KBa11Ru3OsH24O3F in Pm; Meep, on r²SCAN with the gap of HSE06; 193 nm extinction ratio as a wire-grid polarizer 49.9 dB; 193 nm transmittance as a wire-grid polarizer 28 %
hexagonal disilver oxide; r²SCAN+rVV10; volume 13.9 A^3/atom; vs experiment: Ag2O (Pn-3m): volume 17.50 Å³/atom (diffraction)
AgCu3Pd2O6 in Pmna; DFT-r2SCAN; bulk modulus 160 GPa
silicon monoselenide in Cmc2_1; r²SCAN+rVV10 with the gap of HSE06, with independent particles; optical constant k of the film at 365 nm 0.35; real part of the film's complex refractive index at 365 nm 3.02
LiAg11Au4 in I4/mmm; DFT-r2SCAN; bulk modulus 107 GPa
KTiSb in P4/nmm; DFT-r2SCAN (remark: the magnetic order is undecided); net spin moment 0.67 μB/atom
barium zirconium oxide (10-14) surface in Pm-3m; DFT-r2SCAN; surface energy γ 1.32 J/m^2
Sb5Te4 in P-3m1; r²SCAN+rVV10; net spin moment 0.00 μB/atom
Cu8ZnCoTa6O24 in R3; r²SCAN+U; net spin moment 0.00 μB/atom
K3Ni2SbO6 in P63/mcm; r²SCAN+U; elastic shear modulus 63 GPa; Young's modulus 159 GPa
α-magnesium dihydride in P4_2/mnm; DD-RSH-CAM; calculated E_gap 6.11 eV
Te2Se in C2, temperature: 300; Boltzmann equation in r²SCAN+rVV10; lattice thermal conductivity (κ_xx + κ_yy + κ_zz)/3 at room temperature (r2SCAN, BTE) 1.81 W/(m·K); smallest eigenvalue of the κ_L tensor at room temperature (r2SCAN-BTE) 1.02 W/(m·K); max/min LTC anisotropy at room temperature (DFT-r2SCAN + BTE) 2.82; mean phonon Γ/ω at room temperature (r2SCAN BTE) 2.19 %; coherence fraction κ_C/(κ_P + κ_C) at room temperature from r2SCAN BTE calculations 2.06 %
wurtzite zinc monoxide; derived from AMSET without the carriers' screening of phonons (r²SCAN's bands fitted to HSE06's, with spin-orbit coupling), and from the phonons' Boltzmann equation (r²SCAN); ZT_max (n-type, T = 900 K, κ_ph scaled from 300 K) 0.020
RhTiSbO6 in P4_2nm, temperature: 300; r²SCAN+U; phonon thermal conductivity in the c direction at room temperature from the BTE with r2SCAN+U force constants 24.26 W/(m·K)
Li2O2 in Pnnm; DFT-r2SCAN; net spin moment 0.00 μB/atom
ordered ZnTe0.125Se0.875 in F-43m; a photodiode's simulation (drift-diffusion, with HSE06's gap and AMSET on r²SCAN's bands); bandwidth × quantum efficiency 0.00 GHz; quantum efficiency η at λ = 670 nm 0.00 %
NdCu2BS4 (11-22) surface in P3_121; DFT-r2SCAN; surface energy γ 0.62 J/m^2
beta-titanous chloride; r²SCAN+U+rVV10; calculated minimum direct band gap 1.62 eV
Tl2Ni2O7 in C2; r²SCAN+U; calculated E_gap 1.42 eV
Rb3ReO5 in P3121; r²SCAN0; enthalpy of formation -1.88 eV per atom
Na3Li2Cu3Ti4O12 in P-62m; r²SCAN+U (remark: without LO-TO splitting); maximum zone-center phonon frequency (no LO-TO splitting) 745 cm-1
MgCu2Ga in P63/mmc; DFT-r2SCAN; majority-minus-minority spin polarisation of the current 0.00 %; minimum plasma frequency over all directions 5.55 eV; plasma frequency maximized over polarization directions 7.80 eV; ρλ product 10.7 10⁻¹⁶ Ω m²; resistivity–mean free path product along the most favorable axis 9.2 10⁻¹⁶ Ω m²; ρλ along the worst axis 16.1 10⁻¹⁶ Ω m²
ZnBe2O3 in Imm2, temperature: 300; Boltzmann equation in r²SCAN; avg. lattice thermal conductivity (LTC) at room temperature with the r2SCAN meta-GGA 42.9 W/(m·K); smallest eigenvalue of the κ_L tensor at room temperature (r2SCAN-BTE) 37.53 W/(m·K); max/min LTC anisotropy at room temperature (DFT-r2SCAN + BTE) 1.42; mean phonon Γ/ω at room temperature (r2SCAN BTE) 0.72 %; coherence fraction κ_C/(κ_P + κ_C) at room temperature from r2SCAN BTE calculations 0.63 %
Mg5ZrTa2N8 in Cm; DFT-r2SCAN; bulk modulus 120 GPa
NiNb2O6 in P42/n; r²SCAN+U; volume 11.4 A^3/atom; vs experiment: NiNb2O6 (Pbcn): volume 11.09 Å³/atom (diffraction)
Ba2Th3N4 in P-3m1; DFT-r2SCAN; energy width ΔE of the transparent range above the lowest plasmon resonance 0.00 eV; spectral width of the hyperbolic region 0.00 eV; CIE 1976 a,b chroma 31; CIE L* 53; color coordinate a* 27; b* 14
ordered Ge0.5Si0.5As in P3m1; DFT-HSE06; calculated minimum direct band gap 1.41 eV
CuGaF4 in P2_1/c; r²SCAN+D4; net spin moment 0.00 μB/atom
Li3Pb2Lu3Te8 in R-3m; DFT-HSE06; calculated minimum direct band gap 1.77 eV
RhIrSb6 in C2/m; DFT-r2SCAN; density 8.42 g/cm^3; decomposition energy (negative if stable) -1 meV/atom; atomisation energy per atom 3.90 eV per atom
MgPdAs in I4/mmm; DFT-r2SCAN; calculated E_gap 0.00 eV
Na2PtAl3O6 in R-3m; DFT-r2SCAN; difference in reflectivity between polarization directions at a wavelength of 633 nm 2 points; mean interband contribution to Im ε between 800 and 2500 nm 2.7; average C_abs/V of a small sphere in water (λ = 700–1350 nm) 21.1 μm² per μm³; average C_abs/V of a small sphere in water (λ = 400–700 nm) 12.8 μm² per μm³